Calculated properties

Task: estimate the DFT (r2SCAN) result for TiNbCN [#25].
Answer: length of lattice vector a 2.786 Å, lattice parameter b 2.990 Å, cell length c 5.171 Å, ρ 6.431 g/cc and nearest-neighbor distance averaged over all atoms 2.206 Å

Q: What does SevenNet-0 (machine-learned potential) give for Hf4ZnGaN2 [#187]?
A: The formation energy is -1.1 eV per atom.

Task: estimate the PBEsol+SOC result for Au2In [#227].
Answer: calculated band-gap energy 0.0 eV

Task: estimate the rVV10 result for ZrNb2WS8 [#156] (remark: without LO-TO splitting).
Answer: highest phonon wavenumber at q = 0 (without LO–TO splitting) 392 cm-1

Q: What does DFT (r2SCAN) give for B3PAsSb [#156]?
A: The m_e* is 0.30 mₑ.

Task: estimate the HSE06+D3(BJ) result for MgAu2F8 [#12] (-1.5% biaxial strain in the (001) plane).
Answer: softest optical mode frequency at q = 0 (negative if unstable) 29.74 cm-1

Q: What does DFT (r2SCAN) give for ilmenite-type lithium tantalate?
A: The length of lattice vector a is 5.213 Å, the cell length c is 14.24 Å, the ρ is 7.011 g/cc and the nearest-neighbor distance averaged over all atoms is 1.954 Å.
Experimentally, LiTaO3 (trigonal, R3c) has a density of 7.451 g/cm³ (293 K).

Task: estimate the DFT (r2SCAN) result for CaSn2Sb [#123] (-3% biaxial strain in the (001) plane).
Answer: ε_zz (z normal to the (001) plane) 4.922 %

Q: What does hybrid DFT (HSE06) give for MgGeO3 (magnesium metagermanate) [#155]?
A: The V/N is 10 Å³/atom.
Experiment gives MgGeO3 (C2/c) a volume of 10.88 Å³/atom (293 K, diffraction).

Q: What does hybrid DFT (HSE06) give for D019 WCo3 [P63/mmc] (+3% biaxial strain in the (10-10) plane, other dimensions held) (remark: doubtful: this method may have relaxed the cell to another structure than the given one)?
A: The DOS near E_F (about ±0.2 eV) is 0.362 states/eV per atom, the spin polarization ratio near the Fermi energy is 28.19 %, the maximum local spin moment is 2.120 μB, the strain energy is -172.1 meV per atom and the ⟨σ_∥⟩ (tension positive) is -10.10 GPa.

Task: estimate the PBEsol+D3(BJ) result for ordered Na1.25Li0.75S [#6].
Answer: calculated band-gap energy 2.6 eV

Task: estimate the r2SCAN+D3(BJ)-ATM result for Ag2VPO6 [#12] (at 4 GPa).
Answer: average ε_∞ 4.795 and isotropically averaged refractive index n(λ → ∞) 2.190

Q: What does hybrid DFT (HSE06) give for YLuRu4Ge2Si2 [#38]?
A: The calculated band-gap energy is 0.0 eV.

Task: estimate the DFT (r2SCAN) result for Ca2PtO4 [#65].
Answer: formation energy -2.2 eV per atom

Task: estimate the hybrid DFT (HSE06) result for V4Co4SiGe3 [P-43m] (at 8 GPa).
Answer: softest optical mode frequency at q = 0 (negative if unstable) 158.8 cm-1

Task: estimate the PBE0 result for AgAlSe2 (silver aluminum selenide) [#156] (+1.5% uniaxial strain along [1-100], other dimensions held).
Answer: softest optical mode frequency at q = 0 (negative if unstable) 33.82 cm-1